Calculated properties

Q: What does SevenNet-0 (machine-learned potential) give for CsLaPbF6 (P3)?
A: The C44 is 14.29 GPa, the νH is 0.318, the polycrystalline longitudinal sound velocity is 3.122 km s⁻¹, the transverse acoustic velocity vT in polycrystalline form is 1.612 km s⁻¹ and the elastic-constant Debye temperature TD is 205.8 K.

Task: estimate the BLYP result for RuRhP (F-43m).
Answer: C44 21.00 GPa, νH 0.382, polycrystalline longitudinal sound velocity 5.437 km s⁻¹, transverse acoustic velocity vT in polycrystalline form 2.373 km s⁻¹ and elastic-constant Debye temperature TD 322.4 K

Q: What does PET-OMAD-S (machine-learned potential) give for CdGeP2 chalcopyrite?
A: The C44 is 42.91 GPa, the maximum phonon frequency at Γ (simulation cell) is 372.8 cm-1, the νH is 0.299, the polycrystalline longitudinal sound velocity is 5.005 km s⁻¹, the transverse acoustic velocity vT in polycrystalline form is 2.679 km s⁻¹ and the elastic-constant Debye temperature TD is 317.4 K.
Experimentally, it has a Debye temperature of 340 K.

Task: estimate the SevenNet-l3i5 (machine-learned potential) result for AlGa3SbAs3 (P3m1).
Answer: C44 22.84 GPa, νH 0.293, Vickers hardness (empirical model) 3.901 GPa, polycrystalline longitudinal sound velocity 4.288 km s⁻¹, transverse acoustic velocity vT in polycrystalline form 2.318 km s⁻¹ and elastic-constant Debye temperature TD 262.9 K

Task: estimate the PET-MAD-S 1.6 (machine-learned potential) result for ZnZr5 (P4/mmm).
Answer: C44 54.13 GPa, νH 0.362, polycrystalline longitudinal sound velocity 4.137 km s⁻¹, transverse acoustic velocity vT in polycrystalline form 1.924 km s⁻¹ and elastic-constant Debye temperature TD 230.6 K

Task: estimate the MACE-MPA-0+D3(BJ) (machine-learned potential) result for CaMgPt2O6 (R3).
Answer: C44 74.26 GPa, νH 0.349, polycrystalline longitudinal sound velocity 5.588 km s⁻¹, transverse acoustic velocity vT in polycrystalline form 2.693 km s⁻¹ and elastic-constant Debye temperature TD 399.8 K

Q: What does DFT (LDA) give for Pb4SSe2Te (P4/mmm)?
A: The C44 is 16.72 GPa, the νH is 0.265, the polycrystalline longitudinal sound velocity is 3.408 km s⁻¹, the transverse acoustic velocity vT in polycrystalline form is 1.928 km s⁻¹ and the elastic-constant Debye temperature TD is 210.9 K.

Task: estimate the DFT-PBEsol result for BaCsCl3 (P4/mbm).
Answer: C44 5.87 GPa, maximum phonon frequency at Γ (simulation cell) 218.4 cm-1 and νH 0.338

Task: estimate the PET-OMAD-S (machine-learned potential) result for ScCaSe2 (P4/mmm).
Answer: C44 29.13 GPa, νH 0.253, polycrystalline longitudinal sound velocity 5.204 km s⁻¹, transverse acoustic velocity vT in polycrystalline form 2.992 km s⁻¹ and elastic-constant Debye temperature TD 353.4 K

Task: estimate the PET-OMat-S (machine-learned potential) result for SnMnLa2 (R3m) (remark: not the ground state).
Answer: C44 14.85 GPa, νH 0.254, polycrystalline longitudinal sound velocity 2.793 km s⁻¹, transverse acoustic velocity vT in polycrystalline form 1.605 km s⁻¹ and elastic-constant Debye temperature TD 174.4 K

Q: What does MACE-MPA-0 (machine-learned potential) give for Sn4PtPd (P4/mmm)?
A: The C44 is 15.30 GPa, the νH is 0.375, the polycrystalline longitudinal sound velocity is 3.416 km s⁻¹, the transverse acoustic velocity vT in polycrystalline form is 1.527 km s⁻¹ and the elastic-constant Debye temperature TD is 178.6 K.

Q: What does PET-OMAD-S (machine-learned potential) give for BaMg2As2 (I4/mmm)?
A: The C44 is 14.29 GPa, the νH is 0.239, the polycrystalline longitudinal sound velocity is 4.144 km s⁻¹, the transverse acoustic velocity vT in polycrystalline form is 2.426 km s⁻¹ and the elastic-constant Debye temperature TD is 273.3 K.

Q: What does DFT-PBEsol give for ZnAgAu2 (P4mm)?
A: The C44 is 60.86 GPa, the ħω_p (directional average) is 8.217 eV, the in-plane Drude plasma frequency is 8.279 eV, the c-axis Drude plasma frequency is 8.092 eV, the orientation-averaged ρλ product is 9.072 10⁻¹⁶ Ω m² and the basal-plane resistivity scaling figure of merit (ρ0λ) is 8.736 10⁻¹⁶ Ω m².

Task: estimate the MACE-MPA-0 (machine-learned potential) result for PbLi2GeCl6 (R3).
Answer: C44 6.15 GPa, νH 0.297, polycrystalline longitudinal sound velocity 2.586 km s⁻¹, transverse acoustic velocity vT in polycrystalline form 1.390 km s⁻¹ and elastic-constant Debye temperature TD 157.3 K

Q: What does PET-OMat-S (machine-learned potential) give for LaSr2Si6 (P6/mmm)?
A: The C44 is 38.51 GPa and the νH is 0.394.

Task: estimate the DFT-PBEsol result for AlGa3P3Sb (R3m).
Answer: C44 36.38 GPa, νH 0.260, Vickers hardness (empirical model) 6.174 GPa, polycrystalline longitudinal sound velocity 5.471 km s⁻¹, transverse acoustic velocity vT in polycrystalline form 3.114 km s⁻¹ and elastic-constant Debye temperature TD 366.7 K